compound  space group  system  functional  remark  result  observed
hexagonal BaTiO₃  P6₃/mmc, #194  +2% uniaxial strain along [1-100], other dimensions held  PET-MAD-S 1.6 (machine-learned potential)  -  elastic strain energy 4.269 meV per atom; σ (uniaxial, tension positive) 5.073 GPa  -
sylvanite (AuAgTe₄)  -  -0.75% uniaxial strain along [010]  PET-OMAD-S+D3(BJ) (machine-learned potential)  doubtful: it relaxed to a cell whose proportions differ from the given one's by over 8%; without LO-TO splitting  highest Γ-point phonon frequency 151 1/cm  unstrained AuAgTe4 (P2/c): highest zone-centre phonon = 158 cm⁻¹ (300 K, polarized Raman)
monoclinic intermetallic TaAl  C2/m, #12  -  DFT-PBEsol  -  theoretical bandgap 0.00 eV  TaAl (phase not stated): band gap = 0 eV (metallic, no gap)
orthorhombic lithium carbide LiC  Immm, #71  +3% uniaxial strain along [001]  DFT-PBEsol  -  theoretical smallest direct gap 3.447 eV  -
orthorhombic barium strontium zirconium oxide BaSrZr₂O₆  Imm2, #44  -  DFT-PBE  doubtful: the cell may not be fully relaxed  average volume per atom 14.9 Å^3/atom  -
tetragonal intermetallic TiTaCo₂  P4/mmm, #123  -  DFT-PBEsol  doubtful: it includes the strain energy of another functional's geometry  E_f -0.30 eV/atom  -
rock salt SnTe  Fm3̄m, #225  +2% biaxial strain in the (001) plane, other dimensions held  PET-OMat-S (machine-learned potential)  -  elastic strain energy 8.429 meV per atom; average of the two in-plane principal stresses (tension taken as positive) 1.901 GPa  -
tetragonal cadmium zinc oxide CdZnO₂  P4̄m2, #115  -2.4% biaxial strain in the (001) plane  DFT-PBEsol  -  lattice parameter a 3.285 Å; cell parameter along the c axis 5.083 Å; density 6.351 g/cm³; mean nearest-neighbour (NN) spacing 2.029 Å; minimum distance from O to its nearest neighbors 1.977 Å; longest center-to-vertex distance in the O coordination polyhedron 2.186 Å  -
tetragonal Sc₃Si₂N₃O₄  I4̄m2, #119  -  hybrid DFT (HSE06)  -  theoretical bandgap 2.67 eV  -
tetragonal lead tin ruthenium oxide Pb₃SnRu₂O₉  P4/mmm, #123  +0.5% biaxial strain in the (110) plane  DFT-PBEsol  doubtful: the average over energy may be far from the value at the Fermi level itself, and can even change the other way  density of states within about 0.4 eV of the Fermi energy 0.387 states/eV per atom; spin polarisation of the electronic states near the Fermi level -15.82 %  -
2H-NbSe₂  P6₃/mmc, #194  +1% biaxial strain in the (0001) plane  DFT-PBEsol  -  density of states within about 0.2 eV of the Fermi energy 0.919 states/eV per atom  -
tetragonal titanium vanadium oxide TiVO₄  I4̄m2, #119  +2.25% shear strain between [110] and [001]  DFT (r2SCAN)  -  density of states within about 0.2 eV of the Fermi energy 0.528 states/eV per atom; spin polarisation of the electronic states near the Fermi level 99.99 %; largest local magnetic moment (spin contribution) 1.051 Bohr magnetons  -
GeBi₂Te₄  -  ultrathin sheet, +0.5% biaxial strain in its plane  DFT-PBEsol  -  mean nearest-neighbour (NN) spacing 3.001 Å; z_max − z_min of the atomic positions 11.05 Å; minimum distance from Bi to its nearest neighbors 3.027 Å; longest center-to-vertex distance in the Bi coordination polyhedron 3.223 Å  -
NiBi  Fm-3m  -  MACE-MPA-0 (machine-learned potential)  -  average volume per atom 20.4 Å^3/atom  -
GeSe  -  ultrathin sheet, -1.5% biaxial strain in its plane  hybrid DFT (HSE06)  -  theoretical smallest direct gap 1.476 eV  -
monoclinic lithium titanium vanadium fluoride Li₆TiV₂F₁₈  C2, #5  -  DFT (r2SCAN)  -  largest local magnetic moment (spin contribution) 0.970 Bohr magnetons  -